{"compound": "C7H4Br2O", "space_group": "P21/m, no. 11", "system": "-1.5% isotropic strain within the (010) plane", "method": "rVV10", "volume [Å³ per atom]": 12.3, "experiment": "unstrained C7H4Br2O (P21/m): volume = 12.96 Å³/atom (123 K, diffraction)"}
{"compound": "Sn6SSeTe4", "space_group": "Cm, no. 8", "method": "PBEsol", "volume [Å³ per atom]": 32.6}
{"compound": "CrSbS4", "system": "sheet", "method": "rev-vdW-DF2", "remark": "not the ground state", "calculated band gap [eV]": 0.00}
{"compound": "HgMg2SeTe2", "space_group": "C222, no. 21", "method": "r2SCAN", "calculated band gap [eV]": 0.78}
{"compound": "Ag2CdSiS3Te", "space_group": "Cm, no. 8", "method": "PBEsol", "calculated band gap [eV]": 0.49}
{"compound": "FePdNi6", "space_group": "P-6m2", "method": "r2SCAN", "density of states within about 0.2 eV of the Fermi level [states/eV per atom]": 1.187, "spin polarisation near the Fermi level [%]": -76.07, "largest spin moment on one atom [μB]": 3.202}
{"compound": "Y2Re2CSi2", "space_group": "C2/m, no. 12", "method": "PBEsol", "volume [Å³ per atom]": 16.7}
{"compound": "La2FeHgO6", "space_group": "R3, no. 146", "system": "R3-ordered, unlike-pair fraction 43%", "method": "r2SCAN", "remark": "doubtful: the cells may be in different spin or electronic states, so their differences needn't come from the stated change", "density of states within about 0.4 eV of the Fermi level [states/eV per atom]": 0.190, "spin polarisation near the Fermi level [%]": -81.15, "largest spin moment on one atom [μB]": 1.904, "energy relative to the R-3 order with 57% unlike pairs [meV/atom]": 38.65}
{"compound": "Ti3Cr5", "space_group": "Im-3m, no. 229", "method": "PET-OMat-S (machine-learned potential)", "volume [Å³ per atom]": 13.5}
{"compound": "LaScAl2O6", "space_group": "Imm2", "system": "+1.6% biaxial strain in the (001) plane", "method": "vdW-DF-cx", "calculated band gap [eV]": 3.75}
{"compound": "HfRuGe", "space_group": "P-6m2", "method": "PBEsol", "lowest optical phonon at the zone centre (negative if imaginary) [cm⁻¹]": 85.75}
{"compound": "RbFeO6I", "space_group": "P312, no. 149", "system": "at 5 GPa", "method": "SCAN", "largest spin moment on one atom [μB]": 1.669}